chalcopyrite GaAgSe2 [I-42d] was studied in GGA-PBEsol, where its cell volume per atom equals 24 Å^3/atom. In experiments on it, the volume is 24.42 Å³/atom (diffraction).
silver copper iodide (AgCu2I4) [P-42m] (biaxial ε∥ = -1.2%, (001) plane) was studied in PET-MAD-S 1.6 (machine-learned potential), where its cell volume per atom equals 32 Å^3/atom.